Calculated properties

Task: estimate the PBE0@PBE result for ordered Mg0.5Zn0.5Se in R-3m.
Answer: calculated Eg 1.85 eV

Task: estimate the DFT (PBEsol) result for zinc germanium nitride in R-3m.
Answer: ΘD (elastic) 587.2 K

Task: estimate the DFT (PBE) result for AlB2-type scandium diboride.
Answer: V/N 10.1 A^3/atom
Experimentally, ScB2 (P6/mmm) has a volume of 10.08 Å³/atom (diffraction).

Q: What does PBE0 give for zinc blende lithium bromide?
A: The calculated lowest direct band-gap energy E_dir is 6.747 eV.
In the lab, LiBr (Fm-3m) shows a band gap of 7.6 eV.

Q: What does DFT (PBEsol) give for HfSiC2 in P-4m2 (-0.75% biaxial strain in the (001) plane)?
A: The V/N is 12.8 A^3/atom.

Q: What does MS2 give for wurtzite cadmium selenide (remark: doubtful: it includes the strain energy of another functional's geometry)?
A: The ΔEf is -0.58 eV/atom.
Experiment gives CdSe (P63mc) a formation enthalpy of -136 kJ/mol, or -0.705 eV/atom (α (hexagonal), 298 K).

Q: What does DFT (PBEsol) give for table salt?
A: The a is 5.603 Å, the density is 2.206 g/cm3, the average nearest-neighbor distance ⟨dNN⟩ is 2.802 Å and the average distance from Cl to its 6 nearest neighbors is 2.802 Å.
In experiments on it, a = 5.641 Å (299 K, X-ray diffraction) and the density is 2.163 g/cm³ (rocksalt, single crystal).

Q: What does r2SCAN meta-GGA give for MgZnO2 in P4/mmm (+3% shear strain between [001] and [100]) (remark: doubtful)?
A: The directionally averaged hole effective mass (harmonic mean) is 0.765 mₑ.

Task: estimate the DFT (PBEsol) result for Y3MgTl2 in P-3m1.
Answer: density 7.478 g/cm3, average nearest-neighbor distance ⟨dNN⟩ 3.151 Å, a 5.250 Å, c-axis lattice parameter 6.510 Å, average distance from Tl to its 8 nearest neighbors 3.218 Å and average distance from Mg to its 8 nearest neighbors 3.279 Å

Q: What does PET-OMAD-S (machine-learned potential) give for theta-Al2Cu in I4/mcm (at 6 GPa) (remark: without LO-TO splitting)?
A: The top zone-centre optical mode is 356 cm⁻¹.

Q: What does PET-OMat-S (machine-learned potential) give for RhCuAl2 in P4/mmm (remark: without LO-TO splitting)?
A: The top zone-centre optical mode is 344 cm⁻¹.

Q: What does GW (G0W0@PBE) give for silicon carbide in P3m1 (+1.5% biaxial strain in the (0001) plane)?
A: The calculated Eg is 1.47 eV.
Experimentally, unstrained SiC (4H, P63mc) has a band gap of 3.3 eV (indirect).